Simulation summary

Crystal, Space group, observed, Theory, Atomic volume [Å3/atom]
orthorhombic sodium tetraiodoaluminate (NaAlI4), F222, NaAlI4 (Pnma): volume 41.29 Å³/atom (diffraction), PBE, 90.7